NbWS2Se2 in P3m1, trigonal, +1% biaxial strain in the (0001) plane by optB88-vdW -> density of states within about 0.2 eV of the Fermi level 0.490 states/eV per atom
CaGa2As2 in R-3m by PBE -> lattice constant a 4.038 Å, lattice constant c 25.21 Å, density 4.609 g/cm³, mean distance to the nearest neighbour 2.615 Å, shortest distance from As to its first shell of neighbours 2.552 Å, longest distance from As to its first shell of neighbours 2.552 Å; vs measured: CaGa2As2 (trigonal): density = 4.793 g/cm³ (200 K, calculated from X-ray cell)
kagome LuMn6Sn6 by r2SCAN -> magnetic moment 1.4 μB per atom
Na2PdC2 in P-3m1, trigonal by LDA -> bulk modulus 55 GPa
LaScFe4 in F-43m, cubic, +2% uniaxial strain along [001] by PBEsol -> magnetic moment 1.1 μB per atom
CuGaS2 in Fdd2, orthorhombic by WC -> volume 19 Å³ per atom; vs measured: CuGaS2 (I-42d): volume = 18.75 Å³/atom (diffraction)
Co2WMoO8 in P2, monoclinic, -3.6% uniaxial strain along [100] by PBEsol+U -> magnetic moment 0.5 μB per atom
full-Heusler CrRu2Al in Fm-3m by PBEsol (remark: not the ground state) -> volume 13 Å³ per atom
LaOs4Sb12 in Im-3, at 8 GPa by r²SCAN+SOC -> volume 23 Å³ per atom
InGaAlSb3 in P3m1, trigonal by PBE -> formation energy -0.1 eV per atom
hcp Mg in P63/mmc, hexagonal, +3% biaxial strain in the (10-10) plane by PET-OMAD-S (machine-learned potential) -> energy relative to the unstrained cell 8.035 meV/atom, mean in-plane stress, positive in tension 1.921 GPa
Ca2LuTaO6 in P4/mmm, tetragonal by r²SCAN+D3(BJ) (remark: without LO-TO splitting) -> highest zone-center phonon 868 cm⁻¹
Cs2GeCl3I3 in R3m, +1.5% uniaxial strain along [0001], other dimensions held by PBEsol -> calculated band gap 0.2 eV
W3Mo in P2/m, +1.5% shear strain between [001] and [010] by PBE -> energy relative to the unstrained cell 1.603 meV/atom, shear stress 2.078 GPa
TaVC in P3m1 by PBE -> density of states within about 0.2 eV of the Fermi level 0.387 states/eV per atom, mean Fermi velocity 2.570 10⁵ m/s
tetragonal PbTiO3, -1% biaxial strain in the (110) plane by PBEsol -> lattice constant a 3.853 Å, density 8.041 g/cm³, mean distance to the nearest neighbour 1.992 Å, longest distance from Ti to its first shell of neighbours 1.960 Å, strain normal to the (110) plane 0.554 %; vs measured: unstrained PbTiO3 (P4mm): density = 7.9 g/cm³ (single crystal); unstrained PbTiO3 (P4mm): a = 3.904, c = 4.157 Å (295 K, experimental ambient value quoted from Joseph et al.)
W7Mo in C2/m by RPBE -> calculated band gap 0.0 eV
Fe4Co in Fmmm, +2% uniaxial strain along [010], other dimensions held by MEAM (force field) -> energy relative to the unstrained cell 4.408 meV/atom, uniaxial stress, positive in tension 5.964 GPa
PbHgSe2, two-dimensional crystal, -1.5% biaxial strain in its plane by WC -> hole mass (harmonic mean over directions) 0.107 m_e
CaF2-type CoSi2, +3% biaxial strain in the (001) plane, other dimensions held by SevenNet-0 (machine-learned potential) -> energy relative to the unstrained cell 20.89 meV/atom, mean in-plane stress, positive in tension 8.418 GPa
TiO2 in P6222 by revPBE -> volume 20 Å³ per atom; vs measured: TiO2 (P42/mnm): volume = 10.41 Å³/atom (diffraction)
CdZnNbVO7 in P1, triclinic, -3% biaxial strain in the (001) plane, other dimensions held by CHGNet 0.3.0 (machine-learned potential) -> energy relative to the unstrained cell 13.30 meV/atom, mean in-plane stress, positive in tension -4.710 GPa
HgZnS2 in P3m1, trigonal by PBE (remark: doubtful) -> formation energy -0.5 eV per atom
SiGe3 in P3m1, -0.75% biaxial strain in the (0001) plane by PBE -> volume 23 Å³ per atom